RbScI4O12 (C2) by HSE -> calculated minimum direct energy gap 4.996 eV
CsSn2Br5 (I4/mcm), uniaxially strained by -1.5% along [110] by HSE -> calculated minimum direct energy gap 3.353 eV [measured: unstrained CsSn2Br5 (I4/mcm): optical gap = 3.3 eV (powder, diffuse reflectance)]
InSeBr (P3m1) by HSEsol -> calculated minimum direct energy gap 2.451 eV, median optical transition energy E_med 6.226 eV
beta-Ge3N4 (P63/m), +3% biaxial (11-20) strain at constant perpendicular cell length by TASK -> calculated minimum direct energy gap 2.846 eV
ordered In0.625Ga0.25Al0.125N (P3m1), +1.12% shear deformation between [1-100] and [11-20] by r²SCAN -> calculated minimum direct energy gap 0.498 eV
CuTeAsSe (R3m) by r2SCANh -> calculated minimum direct energy gap 0.995 eV
C2H12F6N6Ti (C2/m), under biaxial strain of +2.4% in the (001) plane by GW (G₀W₀@r2SCAN) -> calculated minimum direct energy gap 7.350 eV
Na3Mn2BiO6 (C2/m), P = 15 GPa by r2SCAN+rVV10 -> calculated minimum direct energy gap 1.260 eV
BeO (P42/mnm), uniaxially strained by -1% along [100] by HSE -> calculated minimum direct energy gap 9.262 eV, directional harmonic mean hole mass ⟨1/m_h*⟩⁻¹ 1.132 m0, strain energy 0.700 meV/atom, uniaxial stress σ (positive in tension) -2.887 GPa [measured: unstrained BeO (P63mc): band gap = 10.4 eV]
MgAlInHfO6 (R3) by PBE0 -> calculated minimum direct energy gap 6.172 eV
K2RuH6 (P-3m1) by HSE12s -> calculated minimum direct energy gap 1.438 eV, median optical transition energy E_med 6.489 eV
AuNCO (Pm), using the AgNCO cell parameters by GW (G₀W₀@HSE06) -> calculated minimum direct energy gap 1.587 eV, median optical transition energy E_med 4.503 eV
H3GaNF3 (Aem2), under biaxial strain of +0.75% in the (010) plane by HSE06@PBE -> calculated minimum direct energy gap 7.628 eV
ordered Hf0.25Zr0.25Ti0.5Se2, 2D sheet, in-plane uniaxial ε = +0.5%, ⊥ shortest lattice translation by GW (G₀W₀@r2SCAN) -> calculated minimum direct energy gap 1.013 eV
K2SeCl4I2 (I4/mmm) by HSE -> calculated minimum direct energy gap 2.514 eV
ordered GaO3Br0.5Cl0.5 (R3m) by GGA-PBEsol -> calculated minimum direct energy gap 2.852 eV
SnSe (I4/m), under biaxial strain of -1.6% in the (001) plane by GGA-PBEsol -> calculated minimum direct energy gap 0.825 eV [measured: unstrained SnSe (Pnma): smallest direct gap = 1.3 eV]
LaYGeN2O2 (P3m1) by MS-PBEl -> calculated minimum direct energy gap 1.950 eV
C4H8N10O8 (P-1), P = 2 GPa by DD-RSH-CAM -> calculated minimum direct energy gap 5.440 eV
TiRuAl2 (F-43m), under biaxial strain of +0.75% in the (111) plane by QSGW -> calculated minimum direct energy gap 0.793 eV
C3H12InN (R3m), P = 3 GPa by GW (G₀W₀@PBEsol) -> calculated minimum direct energy gap 7.399 eV
OsO4 (C2/c), P = 1.5 GPa by rev-vdW-DF2 (remark: doubtful: two programs disagree under rev-vdW-DF2) -> calculated minimum direct energy gap 3.062 eV
AgSbSe (Pnma), uniaxially strained by +1.6% along [001] by LAK -> calculated minimum direct energy gap 0.392 eV
SrO2 (C2/c), +2.25% shear strain between [010] and [001] by LDA -> calculated minimum direct energy gap 3.182 eV